Simulation summary

Q: What does PBE give for Al2InP3 (P3m1) ((0001) in-plane biaxial strain of -1.2%)?
A: The cell volume per atom is 22.5 Å3/atom.

Q: What does PET-OMAD-S (machine-learned potential) give for GaAlN2 (P3m1) (-0.8% biaxial strain in the (0001) plane)?
A: The cell volume per atom is 10.8 Å3/atom.

Q: What does PBE give for In2CO (P4/mmm) ((001) in-plane biaxial strain of +2%)?
A: The cell volume per atom is 14.1 Å3/atom.

Task: estimate the PBEsol result for Cr2LiNaF8 (Immm) ((100) in-plane biaxial strain of +1.6%).
Answer: cell volume per atom 12.2 Å3/atom

Task: estimate the PBE result for quartz (silica) (P3_221) ((0001) in-plane biaxial strain of +0.8%).
Answer: cell volume per atom 13.6 Å3/atom
When unstrained SiO2 (P3121) is measured, the volume is 12.58 Å³/atom (diffraction).

Q: What does PBE give for NiAsSe (P2_13)?
A: The cell volume per atom is 16.9 Å3/atom.
In experiments on it, the volume is 16.66 Å³/atom (diffraction).

Q: What does PBE give for layered perovskite distrontium ruthenate (I4/mmm)?
A: The cell volume per atom is 13.9 Å3/atom.
Measurements on it find a volume of 13.60 Å³/atom (diffraction).

Q: What does LDA give for GaInAsSb (R3m) (uniaxially strained by +0.75% along [11-20])?
A: The cell volume per atom is 27.8 Å3/atom.

Task: estimate the r2SCAN result for Ag3KSe2 (C2/m) ((010) in-plane biaxial strain of +1.5%).
Answer: cell volume per atom 24.6 Å3/atom
In the lab, unstrained Ag3KSe2 (C2/m) shows a volume of 23.98 Å³/atom (diffraction).

Q: What does PBEsol give for IrPtGeSi (Pm)?
A: The cell volume per atom is 15.1 Å3/atom.

Task: estimate the PBEsol result for cesium nickel chloride (P6_3/mmc) (uniaxially strained by +1.2% along [0001]).
Answer: cell volume per atom 25.6 Å3/atom
Experiment gives unstrained CsNiCl3 (P63/mmc) a volume of 25.93 Å³/atom (100 K, diffraction).

Q: What does PBEsol give for Ti3TaAl8 (Imm2) (+1% biaxial strain in the (010) plane)?
A: The cell volume per atom is 15.8 Å3/atom.

Q: What does PBEsol give for Hf4CSb4 (I4/mmm)?
A: The cell volume per atom is 29.1 Å3/atom.

Task: estimate the PBE result for Ca3SbN (Pm-3m) (-1% uniaxial strain along [110]).
Answer: cell volume per atom 23.1 Å3/atom
Experiment gives unstrained Ca3SbN (Pm-3m) a volume of 22.87 Å³/atom (diffraction).

Task: estimate the PBE result for BiAu5 (R32) (uniaxially strained by +1.6% along [1-100]).
Answer: cell volume per atom 20.0 Å3/atom

Task: estimate the CHGNet 0.3.0 (machine-learned potential) result for M'-yttrium tantalate (P2/c).
Answer: cell volume per atom 12.7 Å3/atom
In experiments on it, the volume is 12.22 Å³/atom (diffraction).